r²SCAN run on Al3In2NAs4 (Imm2) (remark: doubtful: the gap is so narrow that the bands may be crossed or inverted) finished: calculated E_gap = 0.07 eV
HSE06 run on PtAg3 (C2/m) finished: calculated E_gap = 0.00 eV
SCAN run on ordered CaS0.8Se0.2 (No. 139) finished: calculated E_gap = 2.71 eV
HSE06 run on HfNbC2 (R-3m), +2% biaxial strain in the (11-20) plane finished: calculated E_gap = 0.00 eV
HSE06 run on Ga3In2P4Sb (No. 160), (0001) in-plane biaxial strain of +1.6%, no out-of-plane cell relaxation finished: calculated E_gap = 0.30 eV
HSE06 run on wurtzite indium arsenide finished: calculated E_gap = 0.41 eV; vs measured: InAs (wurtzite, P63mc): band gap = 0.48 eV (nanostructure, 10 K, polarized photocurrent spectroscopy)
HSE06 run on TiPSe (No. 71), same cell size and shape as ZrPSe finished: calculated E_gap = 0.00 eV
r²SCAN run on CaCdBa2Se4 (No. 10) finished: calculated E_gap = 1.92 eV
HSE06 run on yttrium oxyselenide (No. 164), (0001)-plane biaxial strain: +3.6% finished: calculated E_gap = 3.49 eV
r²SCAN run on Ca6S5Se (No. 12), at p = 4 GPa finished: calculated E_gap = 2.58 eV
PBEsol+DMFT run on Ir2Nb2Sr (No. 139) finished: calculated E_gap = 0.00 eV
r²SCAN run on Si4GeSn3 (P2), +2.4% uniaxial strain along [001], other dimensions held finished: calculated E_gap = 0.00 eV
HSE06 run on ordered Sn0.125Ge0.25Si0.625 (No. 25) finished: calculated E_gap = 0.83 eV
HSE06 run on Ga2IrRuLa (No. 119) finished: calculated E_gap = 0.00 eV
HSEsol run on CaZr2TeO8 (Cmmm), +3% biaxial strain in the (001) plane finished: calculated E_gap = 3.74 eV
PBEsol+DMFT run on NiSi2P3 (No. 44), under uniaxial strain of +3% in the [100] direction, other dimensions fixed finished: calculated E_gap = 0.00 eV
LDA run on CoMnRhTi3 (No. 139) finished: calculated E_gap = 0.00 eV
optB86b-vdW run on CdPb4STe4 (No. 166), uniaxially strained by +3% along [1-100] finished: calculated E_gap = 0.54 eV
DD-r2SCANH run on CrVO4-type thallium(III) phosphate finished: calculated E_gap = 3.59 eV
r2SCAN+D3(BJ) run on 1T-TiTe2 (P-3m1), +1.5% uniaxial strain along [1-100], other dimensions held finished: calculated E_gap = 0.00 eV; vs measured: unstrained TiTe2 (P-3m1): band gap = 0 eV (metallic, no gap)
r2SCAN+rVV10 run on B1 yttrium nitride finished: calculated E_gap = 0.54 eV; vs measured: band gap = 1.5 eV
PBEsol0 run on rock-salt MgSe (Fm-3m) finished: calculated E_gap = 3.28 eV; vs measured: MgSe (zinc blende, F-43m): band gap = 4.05 eV (300 K)
HSE06 run on TaRb2FrO4 (No. 121), (001)-plane biaxial strain: +1% finished: calculated E_gap = 4.80 eV
HSE06 run on Ca2SeF2 (No. 139) finished: calculated E_gap = 3.68 eV
HSEsol run on PdPtAl2 (No. 123), same cell size and shape as Mg2PtPd finished: calculated E_gap = 0.00 eV
HSE06 run on PtNi3Ge2Si2 (Amm2) finished: calculated E_gap = 0.00 eV
HSEsol run on Ni5ZnSe (P4/mmm) finished: calculated E_gap = 0.00 eV
HSE06 run on PbMgSi2Sb4 (No. 82), same cell size and shape as MgCdSi2Sb4 finished: calculated E_gap = 0.00 eV
r²SCAN run on W3NiB4 (No. 8), strained +3.6% in shear between [100] and [010] finished: calculated E_gap = 0.00 eV
GW (G₀W₀@PBEsol) run on PbIrNb (No. 216) finished: calculated E_gap = 0.99 eV
DD-RSH-CAM run on Ag2GeS3 (No. 36) finished: calculated E_gap = 2.00 eV; vs measured: optical gap = 2.04 eV (extrapolated as for an indirect gap, at an unstated temperature, by diffuse reflectance, on a polycrystalline sample)
PBEsol+DMFT run on BaPdPt2O6 (Cmmm), on the lattice of SrPdPt2O6 finished: calculated E_gap = 0.00 eV